formula, space group, system, measured, functional, remark, V/N [Å^3/atom]
TaPd6Bi intermetallic, P4/mmm, -, -, rMS-RPBEl, -, 16.2
C2H6Zn, P21/c, -, "volume = 10.61 Å³/atom (150 K, diffraction)", rVV10, doubtful: two programs disagree under rVV10, 9.6
titanium magnesium sulfide Ti6MgS2, P-62m, -, -, DFT (PBEsol), -, 15.1
Pd5Mn intermetallic, Cmmm, -, -, r2SCAN meta-GGA, -, 14.9
NiAgCu6 intermetallic, Pmm2, +1% equibiaxial strain in (010), -, MACE-MPA-0 (machine-learned potential), -, 12.9
calcium zirconium nitride CaZrN2, R-3m, "P2/m ordered phase, 50% dissimilar pairs", -, PET-OMAD-S (machine-learned potential), -, 13.0
C2H2N2O, Pnma, -, -, r²SCAN+rVV10, -, 10.7
lithium magnesium bromide Li2MgBr4, Cmmm, under uniaxial strain of +0.8% in the [010] direction, -, r2SCAN meta-GGA, -, 23.5
ordered Mg0.5Cd0.5Cl, P63/mmc, -, -, r²SCAN+rVV10, -, 26.7
BaPbTe2, P4/mmm, -, -, HSE06 hybrid DFT, -, 39.3
ordered Mg0.5Zn0.5S, P3m1, -, -, HSE06 hybrid DFT, -, 21.3
SnH2F2, C2/c, external pressure of 1 GPa, -, HSE06+D3, doubtful: it relaxed to a cell whose proportions differ from the given one's by over 8%, 13.0
LaCrH6, R-3m, -, -, PET-OMat-S (machine-learned potential), -, 9.5
C6H4S4, P21/c, at 4.5 GPa, "C6H4S4 (P21/c) at ambient pressure: volume = 13.96 Å³/atom (150 K, diffraction)", PET-MAD-S 1.6+D3(BJ) (machine-learned potential), -, 11.0
AlRbAsH, P63mc, -, -, PET-OMAD-S (machine-learned potential), -, 22.8
tin telluride SnTe3, P4/mmm, -, -, r2SCAN meta-GGA, -, 32.3